Computed values

We ran HSE06 on the (100) orthorhombic SnPb2Se2Te surface (Imm2) (film thickness 6.5 Å) (remark: doubtful: the step to a band edge, which was taken from another method's bands, may not hold here) and found that its valence band maximum below the vacuum level is 4.39 eV.
We ran r2SCAN on Te-site Bi in cubic BeTe (F-43m) (1 out of 16) and found that its unit-cell parameter a is 5.667 angstrom, its average of the 4 shortest interatomic distances from the doping site is 2.485 angstrom and its lattice volume change on a per-atom basis is 0.224 %.
When a free-standing 2D crystal of orthorhombic BiSbSe2I2 (Pmc21) (thickness 1 layer) is calculated with HSE06@PBE, the calculated energy band gap is 2.13 eV.
We ran PBEsol on a neutral Cu vacancy in Cu (calculated in a cell of 27 atoms) and found that its average DOS within approximately ±0.4 eV of the Fermi level is 0.272 states/eV per atom.
When the (110) Mo surface (film thickness 6.6 Å) is calculated with PBE, the surface formation energy is 2.93 J m-2. In experiments on Mo (bcc, Im-3m), the mean surface energy is 2.2 J/m².
When the (0001) rhombohedral In2O3 surface (film thickness 9.7 Å) is calculated with revPBE+D3(BJ), the valence band maximum below the vacuum level is 6.44 eV. In the lab, In2O3 (Ia-3) shows an ionisation energy of 8.15 eV.
When Te-site As (site 4 of 4) in rhombohedral ordered Sn0.5Ge0.5Sb2Te4 (R-3m) (12.5% As doping) is calculated with rev-vdW-DF2, the unit-cell parameter a is 4.279 angstrom, the unit-cell edge length c is 81.08 angstrom, the average of the 6 shortest interatomic distances from the doping site is 2.888 angstrom and the lattice volume change on a per-atom basis is -4.681 %.
We ran PBEsol on cubic ordered Hf0.75Zr0.25N (Pm-3m) and found that its volume per atom is 11.4 Å3/atom.
We ran WC on Li (Cmcm) and found that its average DOS within approximately ±0.4 eV of the Fermi level is 0.465 states/eV per atom, its unscreened plasma energy averaged over polarisation directions is 6.556 eV and its ρ_0λ averaged over transport directions is 9.622 10⁻¹⁶ Ω m². Experimentally, Li (Im-3m) has a plasma energy of 6.4 eV (by fitting optical data).
When a free-standing 2D crystal of CdI2-type SnSe2 (N = 2 layers) is calculated with HSEsol, the E_vac − E_CBM is 5.25 eV. In experiments on SnSe2 (P-3m1), the electron affinity is 5.18 eV (n-type).
We ran revPBE+D3(BJ) on CaZn2As2 (P-3m1) and found that its volume per atom is 20.2 Å3/atom. Experimentally, CaZn2As2 (P-3m1) has a volume of 21.03 Å³/atom (diffraction).
We ran PBE+D3 on monoclinic Ag3Na2Cl5 (C2/m) (remark: doubtful: it includes the strain energy of another functional's geometry) and found that its formation energy per atom is -1.18 eV/atom.
We ran PBEsol on the (100) surface of alpha-CdSO4 (Pmn21) (6.5 Å film) and found that its E_vac − E_CBM is 4.61 eV.
When Sb4AsTe4Br (Cm) is calculated with PBE+D3(BJ), the unit-cell parameter a is 19.90 angstrom, the b lattice parameter is 4.195 angstrom, the unit-cell edge length c is 7.273 angstrom, the crystallographic density D_x is 6.351 g/cc, the average nearest-neighbor distance ⟨d_NN⟩ is 2.915 angstrom and the conventional unit-cell parameter β is 97.09 °.
When the (11-20) surface of PbS (P63mc) (8.2 Å film) is calculated with LAK (remark: doubtful: it includes the strain energy of another functional's geometry), the surface formation energy is 0.31 J m-2.
When the (100) surface of θ-Al2O3 (C2/m) (5.8 Å film) is calculated with PBE, the surface formation energy is 0.57 J m-2. As measured, Al2O3 (phase not stated) has a mean surface energy of 0.905 J/m² (face).